A (10-10)-oriented surface of hcp scandium (space group P63/mmc, hexagonal) was studied in r2SCAN+rVV10, where its work function equals 3.67 eV. As measured, Sc (P63/mmc) has a work function of 3.5 eV. Within DFT (r2SCAN), a (20-21)-oriented surface of HfWSi (space group P-62m, hexagonal) is found to have a surface energy of 2.50 J/m2. Within DFT (r2SCAN), BaAuSn3 (space group I4mm, tetragonal) is found to have a density of 8.02 g/cm³, an energy above competing phases of -18 meV/atom, a cohesive energy of 3.61 eV/atom and a states at Fermi level of 0.23 per eV per atom. A neutral O-site vacancy in Ni3AlO6 (space group R3, rhombohedral) (at the O-rich extreme) was studied in DFT (r2SCAN), where its formation energy equals 2.19 eV. Ag32Sn7TcSe32 (space group Cm, monoclinic) was studied in r2SCAN+rVV10, where its bulk modulus equals 43 GPa. SrMg3Cr8F48 (space group P-1) was studied in r2SCAN+U+rVV10, where its volume equals 12.4 Å³/atom. Sc6Ni5Ru (space group Cmmm, orthorhombic) was studied in DFT (r2SCAN), where its volume equals 15.7 Å³/atom. InAlO3 (space group P63/mmc, hexagonal) was studied in hybrid DFT (HSE06), where its theoretical least direct gap equals 4.39 eV.